[WC] S1 Sn1 Te1 (space group Imma, No. 74), neutral Te-site vacancy (VTe), pure-element reservoirs, 36-atom supercell (remark: doubtful: it includes the strain energy of another functional's geometry): defect formation energy = 0.69 eV
[DFT-PBEsol] Bi3 Br2 Na1 O4 (space group Amm2, No. 38), (110) face, 7.8 Å thick film: ionization energy = 5.47 eV
[DFT-r2SCAN] Al4 Cu1 Pt1 (space group C2/m, No. 12), (001) face, 21.1 Å thick film: surface energy = 1.89 J/m2
[DFT-r2SCAN] K1 S2 Ti1 (space group R3m, No. 160), (11-20) face, 3.5 Å thick film (remark: doubtful: the cell's symmetry or starting geometry may have kept it from a lower structure): surface energy = 0.28 J/m2
[rVV10] Cl6 Li2 Os1 (space group R-3, No. 148), Zn substitutional on Li (ZnLi), substituted fraction x = 1/8: density of states within about 0.4 eV of the Fermi level = 0.435 states/eV per atom, spin polarisation near the Fermi level = -86.25 %, net spin moment of the cell = 7 μB, largest spin moment on one atom = 1.200 μB
[DFT-PBEsol] In2 Pd8 Zn1, (110)-cut slab, film thickness ~12 Å, plane indexed on the ordered lattice, Cd replacing the outermost In atoms: density of states within about 0.2 eV of the Fermi level = 0.512 states/eV per atom
[DFT-r2SCAN] S6 Se4 Sn3 Ti2 (space group P3m1, No. 156), neutral Se antisite on the S site (SeS) (site 4 of 6), pure-element reservoirs, 45-atom supercell (remark: doubtful: it includes the strain energy of another functional's geometry): defect formation energy = 0.24 eV
[LDA+U+SOC] NdP (space group Fm-3m): net moment = 1.47 μB/atom
[DFT-HSE06] Mg4SnGeO8 (space group Cm): volume = 10.0 Å³/atom
[DFT-r2SCAN] Hf1 Ir2 Sc2 (space group P-3m1, No. 164): energy of formation = -0.96 eV/atom
[EAM (force field)] Co1 Cu3 Pt1 (space group Cm, No. 8): bulk modulus = 145 GPa
[DFT-r2SCAN] La3 N6 W2 (space group I4/mmm, No. 139), (101) face, 11.7 Å thick film: calculated band gap = 0.00 eV
[rVV10] AuF2 (space group Cmce), sheet, 2 layers: cleavage energy = 0.48 J/m2
[DFT-r2SCAN] Al4 Co5 Fe1, (110)-cut slab, about 8 Å thick, with tin in place of the outermost aluminum: work function = 4.38 eV
[TASK] Ca2 Sn1 Te3 (space group P-3m1, No. 164), (11-20) face, 6.7 Å thick film: electron affinity = 2.92 eV
[TPSS] Pt1 Ru1 Sc1 Sn1 (space group I-4m2, No. 119), Sb substitutional on Sn (SbSn), substituted fraction x = 1/8: density of states within about 0.4 eV of the Fermi level = 0.311 states/eV per atom
[DFT-PBEsol] Ge5 Na1 Si1 (space group Cmc21, No. 36): energy of formation = 0.00 eV/atom
[WC] Ba1 Se2 Te1 (space group C2/c, No. 15), neutral Se-site vacancy (VSe), cell size N_atoms = 32: calculated widest gap near the Fermi level = 0.321 eV, calculated gap between filled and empty levels = 0.321 eV
[rev-vdW-DF2] BiSb3Se4Te2 (space group Cm), sheet, 3 layers: electron affinity = 5.04 eV
[HSE06+D3(BJ)] Hf1 S3 Te1 Zr1 (space group P2/m, No. 10): calculated gap between filled and empty levels = 0.000 eV
[PET-MAD-S 1.6 (machine-learned potential)] As1 Bi1 Na6 (space group P-6m2, No. 187), (11-20) face, 7.9 Å thick film: surface energy = 0.42 J/m2
[DFT-r2SCAN] chalcopyrite silver aluminium diselenide, Ni substitutional on Ag (NiAg), substituted fraction x = 1/8: calculated widest gap near the Fermi level = 0.919 eV, calculated gap between filled and empty levels = 0.919 eV; vs measured: undoped AgAlSe2 (I-42d): band gap 2.55 eV
[DFT (LDA)] Co1 Mg2 Zn3 (space group R-3m, No. 166), neutral Mg antisite on the Zn site (MgZn), cell size N_atoms = 24: density of states within about 0.4 eV of the Fermi level = 0.470 states/eV per atom
[CHGNet 0.3.0 (machine-learned potential)] Ge1 Ni1 O3 (space group R-3, No. 148), (0001) face, 9.1 Å thick film: surface energy = 0.61 J/m2